Simulation summary

Task: estimate the PBE+D3 result for α-quartz SiO$_{2}$ (space group P3$_{1}$21) (+3.6% [0001] uniaxial strain, lateral dimensions fixed).
Answer: calculated min. direct gap 6.014 eV
Experiment gives unstrained SiO2 (P42/mnm) an optical gap of 8.75 eV (single crystal, 290 K, optical absorption threshold).